DFT results

Al5C3N in P63mc, +3% biaxial strain in the (10-10) plane / GW (G₀W₀@PBEsol) / calculated band gap 1.28 eV; vs observed: unstrained Al5C3N (alloy, P63/mmc): band gap 2.2 eV
Ba5PbSr2Ta4O18 in P-6 / DFT (PBEsol) / hole mass (harmonic mean over directions) 5.110 m_e / highest zone-centre vibration of the computed cell 802.4 cm⁻¹
Mg3Te2S in Cc, pressurized to 1 GPa / HISS / calculated band gap 3.66 eV
Li2SrSnTe2Se2 in Fmm2 / DFT (PBEsol) / longitudinal speed of sound in a polycrystal 3.011 km/s / transverse speed of sound in a polycrystal 1.661 km/s / elastic Debye temperature 183.2 K